Simulation summary

crystal  space group  case  theory  remark  result  measured
Sn4Se3S5  R3m  -  r2SCAN  -  E_f -0.5 eV/atom  -
AuCNb2  R-3m, rhombohedral  -  r2SCAN  -  ρ_calc 10.92 g/cm³; atomisation energy per atom 6.43 eV/atom; N(EF) 0.481 per eV per atom  -
V5S9  P-1  -  r2SCAN  the magnetic order is undecided  largest atom-resolved magnetic moment 1.82 μB; μ_0M_s 0.33 T; absolute value of the spin polarization at EF 100 %; energy gain of the FM state over the most stable alternative spin configuration 4 meV per magnetic atom  -
FeB-type BMn (210)  -  slab: large  RPBE  -  RPBE ΔE_ads(*O) -0.78 eV  -
InLiMg2Te4  I-42m, tetragonal  -  HSE06  -  theoretical minimum direct band gap 2.68 eV; theoretical fundamental gap including spin–orbit effects 2.40 eV  -
CoRh4Pd2  R-3m  -  PBEsol  -  bulk modulus 254 GPa  -
SSc  P6_3/mmc, hexagonal  -  r2SCAN+rVV10  -  magnetic moment per atom 0.0 Bohr magnetons per atom  -
BaMg5Nb5O21P  P1, triclinic  nonmagnetic calculation  r2SCANh  -  theoretical minimum direct band gap 4.98 eV; ρ_calc 4.16 g/cm³  -
Ac4P2SeSi  P4/mmm, tetragonal  -  r2SCAN+rVV10  -  average volume per atom 32 Å³ per atom  -
RhAuSn2  P21/m  (010) surface  RPA, on RPBE's structures  -  CO adsorption energy (RPA) -1.13 eV  -
BiV3O9  C2/m  -  r2SCAN  -  ρ_calc 5.04 g/cm³; signed distance to the hull of all other phases (positive above) 40 meV/atom; atomisation energy per atom 5.49 eV/atom  -
GaO4V  I-4, tetragonal  -  r2SCAN  -  E_f -2.3 eV/atom  -
FeCo4Al  C2/m  -  r2SCAN  -  largest atom-resolved magnetic moment 2.99 μB; μ_0M_s 1.64 T; absolute value of the spin polarization at EF 60 %; energy gain of the FM state over the most stable alternative spin configuration 59 meV per magnetic atom  -
AlGd2O10RbTa2  C2/c, monoclinic  -  r2SCAN+rVV10  -  magnetic moment per atom 0.0 Bohr magnetons per atom  -
Rb2TiO2(OH)2  C2/c  -  HSE06  -  theoretical band gap 5.5 eV  -
O2Si  R-3, rhombohedral  -  r2SCAN  -  bulk modulus 21 GPa  O2Si (amorphous, fused silica): bulk modulus 36.6 GPa
MnRu3  P63/mmc  (20-21) surface  r2SCAN  -  γ_surf 2.7 J m-2  -
C6Hf6Sn4Ta3 (0001)  P-3m1, trigonal  -  PBEsol  -  γ_surf 0.6 J m-2  -
Co2NbAl  P4/mmm  -  r2SCAN  -  average volume per atom 13 Å³ per atom  -
ScHf3O6  Cmm2  -  r2SCAN  -  rigidity modulus 132 GPa; tensile modulus 337 GPa  -
BaNb2O6  Fd-3m, cubic  -  HSE06  -  theoretical minimum direct band gap 4.77 eV  BaNb2O6 (C2221): band gap 3.77 eV (powder, diffuse reflectance)
Ag32F40Li7Tl (101)  P4, tetragonal  -  r2SCAN  may be polar  γ_surf 0.5 J m-2  -
CsCu2KSTe  Pmmn, orthorhombic  -  HSE06  -  theoretical band gap 2.5 eV  -
GeSiV6 (100)  Pm-3, cubic  -  r2SCAN  -  γ_surf 2.4 J m-2  -